Simulation summary

Within HSE06-D3//r²SCAN+rVV10, aniline adsorbed on bare monoclinic ZrO2(-111) (coverage 0.75 per nm², intact) is found to have an adsorption energy (negative if bound) of -1.84 eV.
Within HISS, an O vacancy with added F near the interface of amorphous SiO2 on amorphous InGaZnO4 (1.2 Å into the amorphous InGaZnO4 from interface 2) (remark: one site in one model; includes a wider rearrangement of the stack; a lower structure may be missing; not checked against measurements) is found to have a passivation reaction energy (negative if exothermic) exchanging atoms with F2 molecules (Fermi level at mid-gap of amorphous InGaZnO4) of -3.81 eV and a passivation reaction energy (negative if exothermic) from HF, releasing 1/2 H2 (Fermi level at mid-gap of amorphous InGaZnO4) of -0.77 eV.
Nd-doped, O-deficient tetragonal HfO2 (P42/nmc) with Nd on 6.25% of cation sites and compensating vacancies on 1.56% of O sites (lattice-matched to the polar phase's (111) plane under 0% biaxial strain, own minimum-energy orientation, cation disorder from a single Hf30Nd2O63 SQS) was studied in HSE06 on r²SCAN+rVV10 geometries (remark: not checked against measurements; the tetragonal cell is distorted, and is tetragonal only on average; 4f levels left out), where its theoretical band gap (counting any defect levels) equals 5.90 eV.
Within optB88-vdW//rev-vdW-DF2, Si(CH3)3_ads on cobalt (0001) (remark: the same calculation in rev-vdW-DF2 missed its lab check) is found to have a formation energy (against CH4(g), SiH4(g) and H2(g)) of -0.19 eV.
Within RPBE//rev-vdW-DF2, Al(CH3)2ClI* → Al(CH3)2Cl* + I* on the Al-terminated θ-CuAl2(001) surface (remark: this method puts whole depositions too far uphill) is found to have a reaction energy (each species adsorbed separately) of -0.02 eV.
HCO on the Al/Rh-terminated (110) surface of RhAl was studied in rev-vdW-DF2 (remark: this method missed its lab check), where its formation energy (against CH4(g), H2O(g) and H2(g)) equals 1.37 eV.
Within DD-r²SCAN, a vacancy of O in HfZrO4 [Pc] (on the O site with 2 Hf + 2 Zr neighbours at a mean 2.19 Å, net spin 1 μB at charge -1 and 0 μB at charge -2) (remark: the host also self-traps holes; such values missed their lab check) is found to have a vertical emission energy if radiative (hole capture at charge -2) of 4.94 eV.
Within r2SCAN, an extra Al atom in amorphous La2Si2O7 (charge +3, mean over cells) (remark: a learned potential made the glass) is found to have a Bader charge of Al (at the transition state of migration) of 2.56 e, a net spin moment (at the transition state of migration) of 0 μB, a distance from Al to its nearest atom (at the transition state of migration) of 1.70 Å and a strain energy of the glass (at the transition state of migration) of 9.19 eV.
HCO adsorbed on Ru(10-11) was studied in r²SCAN+rVV10//rev-vdW-DF2 (remark: the same calculation in rev-vdW-DF2 missed its lab check), where its formation energy (against CH4(g), H2O(g) and H2(g)) equals 0.62 eV.
Within r2SCAN, a Zn atom (bonded to 3 O; to 4 O without the defect; 1.52 Å from the defect) at an O vacancy (charge 0; the missing O was bonded to 1 Ga and 3 Zn; nearest metals Zn at 1.5 Å, Ga at 1.6 Å, Zn at 2.2 Å, Zn at 2.6 Å and Zn at 2.8 Å) in amorphous phase of In-Ga-Zn-O with 1:1:4 cation stoichiometry (remark: not checked against measurements; a learned potential made the glass; includes a lasting rearrangement of the glass; with the core hole its sign may differ) is found to have an initial-state Zn 1s binding-energy shift (relative to its element's mean in the defect-free film) of 0.61 eV and an initial-state Zn 1s binding-energy shift (relative to the same atom without the defect) of 0.66 eV.
the dissociation of adsorbed HI into adsorbed H and I on W(110) was studied in optB88-vdW//rev-vdW-DF2 (remark: the same calculation in rev-vdW-DF2 missed its lab check; the saddle is mainly another motion than the bond's breaking), where its activation barrier from the adsorbed reactant equals 0.03 eV and its energy of the transition state relative to the gas-phase reactant equals -0.77 eV.
the appearance of H⁺ from gaseous CrO2H2 under electron impact (co-products: CrO2H + 2 e⁻) was studied in PBE0-D3(BJ)//ωB97X-D3(BJ) (remark: not checked against measurements; the double hybrid and the other functionals disagree), where its thermochemical threshold energy at 0 K equals 15.64 eV.
Within r²SCAN-D4//ωB97X-D3(BJ), the gas-phase reaction RuCp2 + Si(OH)3(Si(OH)3) → Ru(Si(OH)3)Cp + Si(OH)3(cyclo[CHCHCHCHCH]) (second reactant: a molecular model of an oxygen vacancy, which is an Si-Si bond; surface modeled: silica) (remark: not checked against measurements; the new group bends back onto the metal, which a surface may not allow) is found to have a reaction enthalpy at 298 K of 273.1 kJ/mol.
The reaction SiH2(g) → SiH2* (addition to dangling bonds; the Si atom bridges the two sites) at the two atoms of one dimer (bare Ge and bare Ge) on clean Ge(001)-2×1 (2.56 nm² cell) was studied in r²SCAN+rVV10 (remark: a structure isn't fully relaxed), where its zero-point correction to the reaction energy (from the separated reactants to the product) equals 0.15 eV.
the decomposition of adsorbed Al(N(CH3)2)3Cl to adsorbed Al(N(CH3)2)3 and adsorbed Cl on Al3Sc(111) terminated by both Al and Sc was studied in rev-vdW-DF2 (remark: this method puts whole depositions too far uphill), where its reaction energy (each species adsorbed separately) equals 0.00 eV.
An O atom (bonded to 3 Ga; 3.64 Å from the defect) at interstitial H (charge -1; as H on metal; nearest metals Ga at 1.7 Å, Ga at 2.0 Å, Ga at 2.5 Å, Zn at 2.9 Å and Ga at 3.1 Å) in non-crystalline Ga-Zn oxide of metal composition Ga:Zn = 5:1 was studied in r2SCAN (remark: not checked against measurements; a learned potential made the glass; usually not the lowest form at this charge; without the cell's charged background, about 0.2 eV higher per unit of positive charge; with the core hole its sign may differ), where its initial-state O 1s binding-energy shift (relative to its element's mean in the defect-free film) equals -0.09 eV and its initial-state O 1s binding-energy shift (relative to the same atom without the defect) equals -0.50 eV.
Within LAK on r²SCAN geometries, an O atom (bonded to 3 In at 2.04 to 2.10 Å) (the 3rd highest in coupling of 3 such) in amorphous form of In2O3 (pristine structure from quench run 1) (remark: such values missed their lab check; a learned potential made the glass) is found to have a quadrupole coupling C_Q of ¹⁷O of 3.23 MHz.
Within a collision-limit estimate on ωB97M(2)//PBE0-D3(BJ), the gas-phase reaction TaCl3(OH)2 → TaCl2(OH)2 + Cl (remark: not checked against measurements) is found to have a log10 of an upper bound on the high-pressure rate constant in s⁻¹ (200 °C) of -26.1, a log10 of an upper bound on the high-pressure rate constant in s⁻¹ (300 °C) of -18.5 and a log10 of an upper bound on the high-pressure rate constant in s⁻¹ (400 °C) of -13.2.
Within r2SCAN, Mo [Im-3m] (in shear on (112) along [11-1], other stresses relaxed) (remark: past the first instability in r2SCAN) is found to have a strain normal to the plane (at 28% shear strain) of 6.4 %, a strain normal to the plane (at 31.5% shear strain) of 7.1 %, a strain normal to the plane (at 35% shear strain) of 7.8 %, a strain normal to the plane (at 38.5% shear strain) of 8.6 % and a strain normal to the plane (at 42% shear strain) of 10.8 %.
A Ni interstitial defect (Ni_i) in monoclinic hafnia [No. 14] (defects of charge +2 at 1×10²⁰ cm⁻³, no scattering by free electrons or holes, mean over crystal directions) was studied in PBEsol (partly with r²SCAN force constants) + T-matrix and Boltzmann transport (remark: the same calculation in r2SCAN missed its lab check on dopants that give free carriers; the defect's scattering is probably a little low; the host's anharmonic force constants fit less well than usual), where its reduction of the lattice thermal conductivity at 300 K equals 14 % and its added thermal resistivity at 300 K equals 12 m K/kW.
Within r²SCAN-D4//ωB97X-D3(BJ), the gas-phase dissociative ionization e⁻ + InF3(py) → InF2(py) + F⁺ + 2 e⁻ (py: pyridine) (remark: not checked against measurements) is found to have a thermochemical threshold energy at 0 K of 22.26 eV.
Within RPBE on r²SCAN geometries, Si on Ta's site in amorphous Ta2N (mean over sites) (remark: not checked against measurements; a learned potential made the glass) is found to have a substitution energy (against bulk Si and bulk Ta) of 1.11 eV.
hafnium tetrafluoride (HfF4) [No. 15] was studied in rev-vdW-DF2 (remark: has imaginary modes), where its volume equals 12.2 Å³/atom. When it is measured, the volume is 11.89 Å³/atom (diffraction).
the aqueous cleavage of the Ge-H bond of Ge(GeH3)2F-H (a cluster model of germanium) by F⁻ (3 further explicit waters, etchant at 1 mol/L, associative path) was studied in r²SCAN-D4/SMD//B3LYP-D4 (remark: this method missed its lab check), where its Gibbs energy of the reactant complex relative to the separated reactants (25 °C) equals 31.3 kJ/mol, its Gibbs energy of the intermediate relative to the separated reactants (adduct, 25 °C) equals 19.4 kJ/mol and its Gibbs energy of the second transition state relative to the separated reactants (Ge-H breaks and H transfer, 25 °C) equals 135.0 kJ/mol.